Calculations on Zr8C4O (P-4m2) with PBEsol yield a volume of 15.4 Å³/atom.
With PET-OMat-S (machine-learned potential), we obtain for CoMn4Ti5 (P4/mmm) a volume of 13.2 Å³/atom.
With HSE06+D3, we obtain for Kr (Im-3m) a volume of 55.4 Å³/atom.
With PBEsol, we obtain for WZr3 (Immm) a volume of 20.3 Å³/atom.
With PET-OMAD-S (machine-learned potential), we obtain for AuRuSc2 (P42/mmc) a volume of 17.2 Å³/atom.
With r2SCAN, we obtain for Al5Cu3NiRh (P4mm) a volume of 12.7 Å³/atom.
With PBEsol, we obtain for Fe3Cr (Pmmn) a volume of 10.1 Å³/atom.
With LDA, we obtain for CuRbF6 (R-3) a volume of 12.4 Å³/atom.
With HSE06, we obtain for Au2ZnIn3 (Pn-3m) a volume of 22.5 Å³/atom.
Calculations on CoFe2Pt3 (Pmm2) with PBEsol yield a volume of 13.3 Å³/atom.
Calculations on VNb3O10 (P1) (+0.8% equibiaxial strain in (001)) with PET-OMAD-S (machine-learned potential) yield a volume of 11.7 Å³/atom.
With SevenNet-l3i5 (machine-learned potential), we obtain for Ti2Zr2C3N (R-3m) a volume of 11.5 Å³/atom.
With SevenNet-l3i5 (machine-learned potential), we obtain for MnRb2Br4 (Fmmm) a volume of 35.9 Å³/atom.
Calculations on Nb3SrBa2O9 (Cmmm) with vdW-DF-C09 yield a volume of 13.5 Å³/atom.
Calculations on La5SeP4 (R-3m) with PBEsol yield a volume of 26.9 Å³/atom.
With HISS, we obtain for VNi3 (P63/mmc) (remark: doubtful: a missing or small moment may come from starting with too little spin, or none) a volume of 10.6 Å³/atom. Experiment gives VNi3 (I4/mmm) a volume of 11.14 Å³/atom (diffraction).